Calculated properties

compound  symmetry  case  theory  remark  result  observed
BaPdBi2  Cmcm  -  r2SCAN  -  net magnetic moment μ 0.0 μ_B/atom  -
Mg2Rh3Al2  I4/mmm  -  PBEsol  -  electrical resistivity at 300 K 3 μΩ cm  -
TlNbCl6  C2/c  -  r2SCAN+rVV10  -  minimum optical vibrational frequency 21 1/cm; highest Γ-point phonon frequency including LO–TO splitting 383 1/cm  -
VMo2NiB3  Cmcm  -  r2SCAN+rVV10  -  current spin polarization (I_maj − I_min)/(I_maj + I_min) 0.0 %; rms group velocity of electrons at the Fermi energy 2.70 10⁵ m/s; lowest Drude plasma frequency in any crystal direction 1.94 eV; ρ0λ 29.1 10⁻¹⁶ Ω m²; ρλ figure of merit along the optimum axis 23.9 10⁻¹⁶ Ω m²; worst-axis ρλ product 38.2 10⁻¹⁶ Ω m²  -
LaPt5  P6/mmm  element: La  PET-MAD, harmonic (on a structure that the potential relaxed and DFT didn't)  -  lowest Γ-point optical phonon frequency from a machine-learned potential (negative if imaginary) 44 1/cm; maximum phonon frequency at Γ from a machine-learned interatomic potential (no NAC) 210 1/cm; lowest cell-doubling zone-boundary phonon frequency (MLIP, imaginary modes shown as negative) 25 1/cm; imaginary soft-mode frequency from an ML potential (most negative value, 0 if none) 0 1/cm; upper limit of the phonon spectrum predicted by an ML potential 230 1/cm; ⟨ωph⟩ (ML potential) 107 1/cm  -
ThSe  Cmcm  -  r2SCAN  -  mean atomic volume 25 A^3/atom  ThSe (Fm-3m): volume = 25.19 Å³/atom (diffraction)
TiZnAl  Cmmm  -  PBEsol with the coupling to phonons  -  Sommerfeld coefficient 4.43 mJ/(mol K²)  -
RhSb  P63/mmc  -  r2SCAN+rVV10  -  formation energy per atom -0.5 eV/atom  -
Cs3RhCl2F4  I4/m  -  r2SCAN+rVV10  -  mean atomic volume 25 A^3/atom  -
Hf6IrAl2  P-62m  -  r2SCAN  -  crystallographic density Dx 12.11 g/cm^3; energy relative to the most stable decomposition products 12 meV/atom; cohesion energy 6.32 eV/atom; D(EF) 0.88 per eV per atom  -
RbTaB2O6  Pmn21  -  r2SCAN  -  static k value 12  -
BaCdTi2O6  R-3  -  HSE06  -  theoretical band-gap energy 4.8 eV  -
BaNi2Ge  Cmcm  -  r2SCAN  -  bandwidth of hyperbolic dispersion 0.15 eV; chroma 7; CIELAB lightness 78; color coordinate a* -2; colour coordinate b* 6; minimum plasma frequency over polarization directions 0.98 eV  -
MnMoN2  P63/mmc  -  r2SCAN  -  maximum local magnetic moment 3.92 Bohr magnetons; magnetic polarization J 0.00 T; energy advantage of parallel spin alignment over the best alternative arrangement -166 meV per magnetic atom  -
CaMg5Pd2  Amm2  wavelength: 532, thickness: 10  PBEsol  -  colour coordinate b* 13; chroma 13; solar absorptivity of a planar surface 20 %; visible light transmission (VLT) at 10 nm film thickness 45 %; bandwidth of hyperbolic dispersion 0.00 eV; ΔR between polarizations at 532 nm 3 points  -
KSbCl4  P2/c  -  r2SCAN+rVV10  -  formation energy per atom -1.5 eV/atom  -
SrLa2O4  Pnma  -  r2SCAN, of the electrons alone, at long wavelengths  -  n 2.044; birefringence δ 0.039  -
Cu2MgThSe4  P-3m1  -  r2SCAN  -  formation energy per atom -1.0 eV/atom  -
CsAlSe2  C2/c  -  r2SCAN+rVV10  -  formation energy per atom -1.4 eV/atom  -
V3RhH  Ama2  -  r2SCAN+rVV10  the magnetic order is undecided  net magnetic moment μ 0.0 μ_B/atom  -
ScSeCl  Pmmn  temperature: 600, doping: 21  a relaxation time of 10 fs in r2SCAN with spin-orbit coupling  -  maximum n-type power factor at 600 K (τ = 10 fs) 44.2 μW/(cm K²); p-type PF_max (600 K, τ = 10 fs) 15.1 μW/(cm K²)  -
Cd(NH3)2Br2  Cmm2  -  HSE06+D3  -  mean atomic volume 13 A^3/atom  -
HfZr2N3  R-3m  -  PBEsol with the coupling to phonons  -  Sommerfeld coefficient 7.80 mJ/(mol K²)  -
MoSI  F-43m  -  HSE06  -  theoretical direct band gap 1.88 eV  -
Zr4IrCu  I422  -  r2SCAN  -  mean atomic volume 19 A^3/atom  -
Tl2In2SeS3  P-3m1  -  r2SCAN+rVV10, averaged at 300 K  -  average hole effective mass 0.40 m_0  -
BaGe2As2  P42mc  -  r2SCAN  -  electronic dielectric constant 12.38; frequency of the lowest-lying optic mode at the zone centre 48 1/cm; highest Γ-point phonon frequency including LO–TO splitting 272 1/cm  -
Th2(CN2)N2  P-3m1  -  r2SCAN  -  formation energy per atom -1.5 eV/atom  -
NaZr2S3Cl3  P31m  -  G0W0 from r2SCAN  -  G0W0-corrected r2SCAN minimum direct band gap 4.37 eV; r2SCAN-based G0W0 direct–fundamental gap difference 0.06 eV  -
LaI3  Cmcm  temperature: 300  Boltzmann equation in PET-MAD (on a structure that the potential relaxed and DFT didn't)  -  directionally averaged lattice contribution to the thermal conductivity at 300 K (MLFF + BTE) 1.10 W/m·K; lattice thermal conductivity along the most conductive direction at 300 K from the Boltzmann transport equation with a machine-learned potential 1.60 W/m·K; lowest directional lattice thermal conductivity at 300 K from the Boltzmann transport equation with a machine-learning interatomic potential 0.30 W/m·K; κph anisotropy ratio (max/min, 300 K, MLFF + BTE) 5.40; isotopically pure mean κL at 300 K (MLIP, BTE) 1.10 W/m·K; average phonon linewidth-to-frequency ratio at 300 K from the Boltzmann transport equation with a machine-learned interatomic potential 3.3 %  -
Sc2B  R-3m  wavelength: 633, thickness: 10  PBEsol  -  colour coordinate b* 21; chroma 22; solar absorptivity of a planar surface 40 %; visible light transmission (VLT) at 10 nm film thickness 48 %; bandwidth of hyperbolic dispersion 0.00 eV; ΔR between polarizations at 633 nm 1 points  -
TbW4C4  I4/m  -  r2SCAN  -  formation energy per atom -0.2 eV/atom  -